Computed values

Compound; Symmetry; Case; Theory; Remark; Result; experiment
Hf2SiGeO8; I-4m2; -; r²SCAN; -; "lattice constant a 6.607 Å; lattice constant c 6.108 Å; density 7.295 g/cm³; mean distance to the nearest neighbour 1.754 Å"; -
Sc₂Ag₂Cu₂MgIn; P4̄m2; -; GGA-PBEsol; without LO-TO splitting; highest zone-center phonon 269 cm⁻¹; -
Li₁₀Zn₄O₉; P4₂/nmc; +1% biaxial strain parallel to (001); rigid-ion Morse (force field); -; "energy relative to the unstrained cell 0.680 meV/atom; mean in-plane stress, positive in tension 1.194 GPa"; -
MgPb₂Sn₂S₅; R3m; -; PET-OMAD-S (machine-learned potential); -; "shear modulus (Hill average) 29.51 GPa; Young's modulus (Hill average) 75.89 GPa; elastic constant C11 89.73 GPa; elastic constant C12 34.87 GPa; elastic constant C13 47.84 GPa; elastic constant C33 92.95 GPa"; -
NaLuRhSb; F4̄3m; -; r²SCAN; -; volume 18.9 Å³ per atom; -
C₆N₄; P2₁/c; under biaxial strain of +1.6% in the (010) plane, other dimensions fixed; r2SCAN+D3(BJ); -; electron effective mass 1.49 electron masses; -
CdZnSnO₄; Pmma; uniaxial strain ε = -1% along [001]; r²SCAN; -; calculated smallest direct gap 1.192 eV; -
Hf4VS8Te2; P3m1; -; HSE; doubtful: it includes the strain energy of another functional's geometry; formation energy -1.47 eV per atom; -
Ti₃Ta₅; P4/mmm; -; r2SCAN-L; -; "reflectance at 589 nm 40.70 %; refractive index at 589 nm 2.289; refractive index at 193 nm 0.915; extinction coefficient at 193 nm 2.509"; -
VMo₂Si₃C₆; P3m1; -; HSE; doubtful: it includes the strain energy of another functional's geometry; formation energy 0.07 eV per atom; -
RbBiS2; R3m; -; TM; -; calculated band gap 1.50 eV; RbBiS2 (R-3m): band gap 1.36 eV (300 K, thermal gap)
HfTaW₂C₄; C2/m; -; r²SCAN; -; formation energy -0.43 eV per atom; -
Cd₅ZnSSe₅; P3m1; -2% biaxial strain parallel to (0001); evGW@r2SCAN; -; calculated band gap 1.69 eV; -
SrSc₂HfO₆; R3̄; -; GGA-PBEsol; doubtful; hole mass (harmonic mean over directions) 2.764 m_e; -
PbNiC₂O₆; R3̄m; at p = 7.5 GPa; HSE; -; "lattice constant a 4.883 Å; lattice constant c 15.75 Å; density 5.912 g/cm³; mean distance to the nearest neighbour 1.499 Å; shortest distance from C to its first shell of neighbours 1.274 Å; longest distance from C to its first shell of neighbours 1.274 Å"; -
WZ InP; -; -; RS-DDH; -; calculated band gap 1.22 eV; InP (P63mc): band gap 1.42 eV (nanostructure, 300 K, photoluminescence)
CoPt5Cu4; P4/mmm; -; r²SCAN; -; "transverse speed of sound in a polycrystal 2.166 km/s; elastic Debye temperature 304.6 K"; -
Mn₇CuN₂; P4/mmm; -; SevenNet-l3i5 (machine-learned potential); -; formation energy -0.18 eV per atom; -
Ca3MgO12; C2; -; GGA-PBEsol; -; volume 11.3 Å³ per atom; -
ThCu₂Sb₂; P3̄m1; -; HSE; -; density of states within about 0.2 eV of the Fermi level 0.082 states/eV per atom; -
Ge₄Si₇C; P3m1; +1.5% biaxial strain parallel to (0001); HISS; -; volume 19.5 Å³ per atom; -
CoNiW₂P₄; P3̄m1; at p = 3 GPa; r²SCAN; -; change in volume -1.332 %; -
Pb₂HfSnO₆; Fm3̄m; -; r²SCAN; -; calculated smallest direct gap 3.089 eV; -
Ga₅Au₂SnSb; Imm2; -; LDA; doubtful: it includes the strain energy of another functional's geometry; formation energy -0.03 eV per atom; -
Au₇Co; Fm3̄m; keeping the Ir₇Co lattice; BLYP; -; "density of states within about 0.2 eV of the Fermi level 0.835 states/eV per atom; spin polarisation near the Fermi level -64.44 %; largest spin moment on one atom 1.179 μB"; -
Mg₄AgAl₃; P4/mmm; -; HSE; -; "transverse speed of sound in a polycrystal 3.003 km/s; elastic Debye temperature 373.6 K"; -
GdH3; P63/mmc; -2% biaxial strain in the (0001) plane; mBEEF; -; "density of states within about 0.2 eV of the Fermi level 0.019 states/eV per atom; largest spin moment on one atom 6.847 μB; energy relative to the unstrained cell 6.876 meV/atom; mean in-plane stress, positive in tension -5.058 GPa"; -
ZnCdSn4O6; Pm; at 2.5 GPa; HSE; -; calculated band gap 0.71 eV; -
Ta₂Co₂Al; P4/mbm; under biaxial strain of +3% in the (001) plane, other dimensions fixed; PET-OMat-S (machine-learned potential); -; "energy relative to the unstrained cell 31.68 meV/atom; mean in-plane stress, positive in tension 11.05 GPa"; -
Nb3Zn2; I4/mmm; -; GGA-PBEsol; -; formation energy 0.05 eV per atom; -
WCo; Pmma; -; GGA-PBEsol; -; volume 12.7 Å³ per atom; -
Mg₂CdZnO₄; P3m1; +2.4% biaxial strain parallel to (0001); evGW@r2SCAN; -; calculated smallest direct gap 2.949 eV; -